DFT results

MgHfZrZn [P4mm]
functional: r2SCAN
B: 79.6 GPa

NaCl-type thorium monosulphide
functional: r2SCAN
imaginary part of the interband dielectric function at 0.5 eV: 23
imaginary part of the interband dielectric function at 0.75 eV: 11
imaginary part of the interband dielectric function at 1 eV: 69
imaginary part of the interband dielectric function at 1.25 eV: 25
imaginary part of the interband dielectric function at 1.5 eV: 12
imaginary part of the interband dielectric function at 2 eV: 4.8

ordered RhSn$_{0.25}$Si$_{0.75}$ [Pm]
functional: r2SCAN
⟨q$_{Bader}$⟩(Rh): -0.75 e
⟨q$_{Bader}$⟩(Sn): 0.69 e
⟨q$_{Bader}$⟩(Si): 0.78 e

Rb3CdMn2Cl9 [P-3m1]
functional: r²SCAN+U+rVV10
computed energy band gap: 3.45 eV

Cs$_{2}$PbCoBr$_{6}$ [C2/m]
functional: r²SCAN+U+rVV10
DOS effective mass m$_{d}$* of the conduction band: 16 mₑ
effective density of states for electrons at room temperature: 1.7e+21 cm^-3
energy of the next same-spin conduction band above the lowest conduction band: 0.45 eV
effective mass (holes): 2.4 mₑ
hole DOS effective mass: 3.5 mₑ
valence band effective density of states N$_{v}$ at room temperature: 1.6e+20 cm^-3

Pt$_{13}$Zn$_{3}$ [Amm2]
functional: r2SCAN
Pt–Zn nearest-neighbor distance: 2.66 angstrom
Pt–Pt nearest-neighbor distance: 2.71 angstrom

C$_{7}$H$_{10}$N$_{2}$O$_{2}$ [P$\bar{1}$]
functional: r²SCAN+rVV10
number of 2p electrons per carbon atom in filled states: 2.7
centroid of the occupied C 2p PDOS (E$_{VBM}$ = 0): -5.35 eV
number of 1s electrons per hydrogen atom in filled states: 0.6
centroid of the occupied H 1s PDOS (E$_{VBM}$ = 0): -5.33 eV
number of 2p electrons per oxygen atom in filled states: 4.4
centroid of the occupied O 2p PDOS (E$_{VBM}$ = 0): -3.93 eV

ScZrCoPt [F-43m]
functional: r2SCAN
number of 5d electrons per platinum atom in filled states: 8.9
barycentre of the filled part of the Pt 5d band referenced to the Fermi energy: -4.41 eV

TlCaMnCl$_{6}$ [P$\bar{3}$]
functional: r²SCAN+U+rVV10 shifted to the HSE06 gap
RI (long-wavelength limit): 2.01
ε$_{inf}$: 4.04
refractive index at 589 nm: 1.48
long-wavelength birefringence: 0.032
optical anisotropy Δn (589 nm): 0.264
absorption threshold for vertical transitions at α = 1 μm⁻¹: 1.70 eV

C$_{13}$H$_{12}$O$_{3}$ [P2$_{1}$]
functional: r²SCAN+rVV10
elastic modulus c$_{44}$: 5.8 GPa
elastic modulus c$_{55}$: 8.6 GPa
elastic modulus c$_{66}$: 5.3 GPa
elastic modulus c$_{15}$: 6.4 GPa
elastic modulus c$_{25}$: -0.1 GPa
elastic modulus c$_{35}$: 3.0 GPa

C$_{8}$H$_{8}$Br$_{2}$N$_{4}$O$_{2}$Re [C2/c]
functional: r²SCAN+rVV10
absolute value of the nuclear quadrupole coupling constant of oxygen: 0.320 MHz
highest ν$_{NQR}$(O): 0.086 MHz
principal EFG component V$_{zz}$ at the Br site: 30.5 ×10²¹ V/m²
asymmetry parameter of the electric field gradient at Br: 0.70
absolute value of the nuclear quadrupole coupling constant of bromine: 228 MHz
highest ν$_{NQR}$(Br): 123 MHz

Rb$_{5}$CuSb$_{2}$ [R$\bar{3}$m]
functional: r²SCAN+rVV10
energy offset between the first and second valence bands: 0.00 eV

ScPtCuSn [F-43m], 119Sn Mössbauer spectrum
functional: r2SCAN
Sn isomer shift relative to CaSnO$_{3}$ or SnO$_{2}$: 1.34 mm/s
Sn quadrupole splitting: 0.00 mm/s

LiEuAs [Pnma]
functional: r2SCAN
principal EFG component V$_{zz}$ at the Li site: -0.05 ×10²¹ V/m²
asymmetry parameter of the electric field gradient at Li: 0.79
absolute value of the nuclear quadrupole coupling constant of lithium: 0.046 MHz
highest ν$_{NQR}$(Li): 0.025 MHz
principal EFG component V$_{zz}$ at the Eu site: 6.20 ×10²¹ V/m²
asymmetry parameter of the electric field gradient at Eu: 0.10

UCr2Tl2S6 [C2/m]
functional: r2SCAN
absolute local spin moment on Cr including SOC: 2.83 μB
absolute local spin moment on U including SOC: 1.74 μB

PtRuO$_{4}$ [Cmmm]
functional: r2SCAN
imaginary part of the interband dielectric function at 3 eV: 8.5
imaginary part of the interband dielectric function at 5 eV: 5.5

RbNa$_{2}$Tl$_{3}$Cl$_{6}$ [C2/m]
functional: r²SCAN+rVV10
E_above_hull: 44 meV/atom
cohesion energy: 3.16 eV atom⁻¹
ρ$_{calc}$: 4.58 g/cm^3
formation energy with SOC: -1.615 eV atom⁻¹

Rb$_{3}$AmV$_{2}$O$_{8}$ [P$\bar{3}$m1]
functional: r2SCAN
average volume per atom: 18.1 A^3/atom

CrP$_{4}$O$_{12}$ [P2$_{1}$]
functional: r²SCAN+U
ΔH$_{f}$: -2.25 eV atom⁻¹

Sr$_{2}$V(BO$_{3}$)$_{2}$ [R$\bar{3}$m]
functional: r²SCAN+U
average volume per atom: 11.7 A^3/atom

θ-CuGa$_{2}$ [P4/mmm]
functional: r2SCAN
imaginary part of the interband dielectric function at 3 eV: 21
imaginary part of the interband dielectric function at 5 eV: 6.5

AgCu$_{2}$VSe$_{4}$ [P$\bar{4}$2m]
functional: r2SCAN
ratio of bulk to shear moduli (K/G): 1.99
longitudinal speed of sound: 3.23 km/s
speed of sound (transverse waves): 1.77 km/s
mean sound velocity v$_{m}$: 1.97 km/s
Debye temp.: 204 K
κ$_{min}$: 0.45 W/m·K

Ra$_{2}$CdO$_{2}$Cl$_{2}$ [C2/m]
functional: r²SCAN+rVV10
DOS effective mass m$_{d}$* of the conduction band: 0.38 mₑ
effective density of states for electrons at room temperature: 5.9e+18 cm^-3
E$_{CB2}$ − E$_{CB1}$: 1.61 eV
effective mass (holes): 4.7 mₑ
hole DOS effective mass: 9.8 mₑ
valence band effective density of states N$_{v}$ at room temperature: 7.8e+20 cm^-3

V6NiGe [Pm-3]
functional: r2SCAN
remark: metallic, and in good metals electrons carry most of the heat
ratio of bulk to shear moduli (K/G): 2.05
longitudinal speed of sound: 6.85 km/s
speed of sound (transverse waves): 3.72 km/s
mean sound velocity v$_{m}$: 4.16 km/s
Debye temp.: 527 K
κ$_{min}$: 1.4 W/m·K

Cs$_{2}$Pd$_{2}$RhS$_{4}$ [Fmmm]
functional: r²SCAN+rVV10
computed energy band gap: 0.07 eV

Y$_{4}$SbTe$_{3}$ [Cmmm]
functional: r²SCAN+rVV10
bulk elastic modulus: 66 GPa

kappa-gallium sesquioxide
functional: r2SCAN
ratio of bulk to shear moduli (K/G): 2.62
longitudinal speed of sound: 7.04 km/s
speed of sound (transverse waves): 3.54 km/s
mean sound velocity v$_{m}$: 3.97 km/s
Debye temp.: 546 K
κ$_{min}$: 1.7 W/m·K
expt.: Ga2O3 (C2/m): Debye temperature 562 K (single crystal, from elastic constants measured by resonant ultrasound spectroscopy)

C$_{2}$H$_{2}$KN$_{9}$ [P2$_{1}$/c]
functional: r²SCAN+rVV10
number of 1s electrons per hydrogen atom in filled states: 0.5
centroid of the occupied H 1s PDOS (E$_{VBM}$ = 0): -7.87 eV

C$_{22}$H$_{24}$N$_{4}$O$_{4}$Zn [P$\bar{1}$]
functional: r²SCAN with spin–orbit coupling
valence-band spin-splitting energy: 0.00 meV
VB spin-splitting coefficient α: 0.00 eV Å
spin-splitting energy ΔE (CB): 0.00 meV
conduction-band spin-splitting coefficient α: 0.00 eV Å

CoP$_{4}$O$_{12}$ [P2$_{1}$]
functional: r²SCAN+U
P–O nearest-neighbor distance: 1.48 angstrom
Co–O nearest-neighbor distance: 1.92 angstrom

ZrP$_{2}$S$_{6}$ [Fdd2]
functional: r²SCAN+rVV10
energy offset between the first and second valence bands: 0.12 eV

Gd$_{2}$ZnPo$_{2}$O$_{6}$(SO$_{4}$)$_{2}$ [P$\bar{1}$]
functional: r2SCAN
absolute local spin moment on Gd including SOC: 6.82 μB